First-principles data

- AlScYN<sub>3</sub> (No. 156): HSE06 theoretical largest spacing between adjacent energy levels near the Fermi level 1.370 eV, theoretical energy separation between the highest filled and lowest empty states 1.370 eV
- Au<sub>4</sub>Pd (No. 12): PET-OMat-S (machine-learned potential) lowest optical phonon frequency at Γ (imaginary shown as negative) 67.73 cm^-1
- vacancy-ordered double perovskite cesium hexachloroplumbate(IV), Ga-on-Pb substitution (Ga<sub>Pb</sub>), site fraction 1/4: PET-OMat-S+D3(BJ) (machine-learned potential) substitution energy E<sub>sub</sub> -0.08 eV
- Ba2TiNbO6 (P4/mmm), neutral Ba vacancy, 30-atom cell: PBE average outward displacement of the defect's nearest neighbors 0.043 Å, maximum host-atom displacement 0.221 Å
- HfNb2Mo3N6 (P-62m): optB88-vdW electronic density of states near the Fermi level (within about 0.4 eV) 0.355 states/eV per atom
- SrLi<sub>4</sub>N<sub>2</sub> (No. 141), (110) slab, 6.7 Å thick: MACE-MPA-0 (machine-learned potential) γ<sub>surf</sub> 1.37 J m⁻²
- B<sub>2</sub>AsSb (No. 156): PBEsol+D3(BJ) theoretical E<sub>g</sub> (direct) 1.132 eV
- C15 Ir<sub>2</sub>Sc (No. 227), neutral Sc monovacancy (V<sub>Sc</sub>), supercell of 24 atoms: PBEsol average outward displacement of the defect's nearest neighbors -0.041 Å, maximum host-atom displacement 0.263 Å
- eta-Sn<sub>4</sub>Au (No. 68), (001) slab, 13.0 Å thick: r2SCAN mean nearest-neighbour distance 2.785 Å, z<sub>max</sub> − z<sub>min</sub> of the slab's atomic positions 11.63 Å, shortest nearest-neighbor distance 2.714 Å
- ZnNi<sub>2</sub>Fe (No. 47): PBEsol volume 11.2 Å³/atom
- TiO2 (Pnma), (001) surface, 9.0 Å film: PBEsol theoretical E<sub>g</sub> (direct) 2.844 eV [measured: bulk TiO2 (anatase, I41/amd): smallest direct gap = 3.98 eV (experiment quoted from earlier work)]
- ReTiSi (No. 189), (10-10) slab, 19.7 Å thick: r2SCAN (remark: doubtful: it includes the strain energy of another functional's geometry) γ<sub>surf</sub> 2.97 J m⁻²
- ScAlN2 (Pna21), (010) surface, 13.7 Å film: PET-OMat-S (machine-learned potential) γ<sub>surf</sub> 1.66 J m⁻²
- ordered In<sub>0.8</sub>Al<sub>0.2</sub>Sb (No. 160): PET-OMat-S (machine-learned potential) Hill shear modulus 17.91 GPa, VRH Young's modulus 46.90 GPa, c<sub>11</sub> 68.85 GPa, c<sub>12</sub> 29.98 GPa, c<sub>13</sub> 23.68 GPa, c<sub>33</sub> 76.71 GPa
- Zn6S5Se (Cm), neutral H interstitial, 24-atom cell, from the pure elements: r2SCAN defect formation enthalpy ΔH<sub>f</sub> 2.74 eV
- Al<sub>3</sub>CuHf<sub>2</sub> (No. 166), neutral Cu antisite on the Al site (Cu<sub>Al</sub>), supercell of 24 atoms: PBE average outward displacement of the defect's nearest neighbors -0.048 Å, maximum host-atom displacement 0.077 Å
- Ni<sub>3</sub>Pt<sub>2</sub>Co, slab cut parallel to the (100) plane, slab thickness of about 13 Å, indexed in the ordered cell, Pt atoms nearest the surface replaced with Al: PBE electron work function 4.73 eV
- GeSb2STe3 (R3m), sheet, 1 layer: HSE06 (remark: doubtful) conduction band minimum below the vacuum level 5.10 eV
- ordered Hf<sub>0.2</sub>Zr<sub>0.8</sub>O<sub>2</sub> (No. 87), Nb-on-Hf substitution (Nb<sub>Hf</sub>), site fraction 1/4: PBEsol total spin moment m<sub>s</sub> of the cell 0.999 Bohr magnetons, largest atomic spin magnetic moment 0.835 Bohr magnetons
- η-Hf3N2 (R-3m), (11-20) surface, 6.4 Å film: r2SCAN electron work function 3.24 eV
- ordered W<sub>0.5</sub>Mo<sub>0.5</sub>S<sub>0.5</sub>Se<sub>1.5</sub> (No. 31), 2D sheet, layer count 2: PBE+D3(BJ) (remark: doubtful) electron band mass 0.56 m_0
- sodium bismuth titanate (No. 146): PBEsol enthalpy of formation -2.53 eV per atom
- ordered Zr<sub>0.5</sub>Ti<sub>0.5</sub>Si (No. 31), (100) slab, 5.6 Å thick: PBEsol electron work function 3.96 eV
- tellurium, slab cut parallel to the (001) plane, thickness: approx. 10 Å: PBE (remark: doubtful) electronic density of states near the Fermi level (within about 0.2 eV) 0.683 states/eV per atom